Computed values

Ni2SiGe in Pmc21
functional: PBEsol
mean atomic volume: 12.5 Å3/atom

NiAs-type magnesium telluride in P63/mmc
functional: SevenNet-l3i5 (machine-learned potential)
mean atomic volume: 26.7 Å3/atom
measured: MgTe (P63mc): volume 32.42 Å³/atom (diffraction)

RuNiGeSi in P21
functional: PET-OMat-S (machine-learned potential)
mean atomic volume: 13.0 Å3/atom

calcium cobalt arsenide (CaCo2As2) in I4/mmm
functional: PBEsol
mean atomic volume: 15.8 Å3/atom

alpha-MgCl2 in R-3m
functional: PET-OMAD-S+D3(BJ) (machine-learned potential)
mean atomic volume: 21.0 Å3/atom
measured: volume 21.88 Å³/atom (diffraction)

CrSi2-type tantalum digermanide
functional: MACE-MPA-0 (machine-learned potential)
mean atomic volume: 16.2 Å3/atom
measured: volume 15.79 Å³/atom (diffraction)

HfZrCo2Ni2Si4 in C2/m
functional: SevenNet-l3i5 (machine-learned potential)
mean atomic volume: 13.6 Å3/atom

hafnium zirconium titanium oxide (HfZrTi2O8) in P2
functional: PET-MAD-S 1.6 (machine-learned potential)
mean atomic volume: 12.8 Å3/atom

α-molybdenum diboride in P6/mmm
functional: PET-OMat-S (machine-learned potential)
mean atomic volume: 8.8 Å3/atom
measured: volume 8.36 Å³/atom (diffraction)

face-centered cubic aluminum
functional: PBEsol
mean atomic volume: 16.1 Å3/atom
measured: volume 16.60 Å³/atom (diffraction)

scandium indium nitride (Sc4InN5) in Immm
functional: PBEsol
mean atomic volume: 11.5 Å3/atom

intermetallic IrRh2Co9 in P-62m
functional: PET-OMat-S (machine-learned potential)
mean atomic volume: 11.9 Å3/atom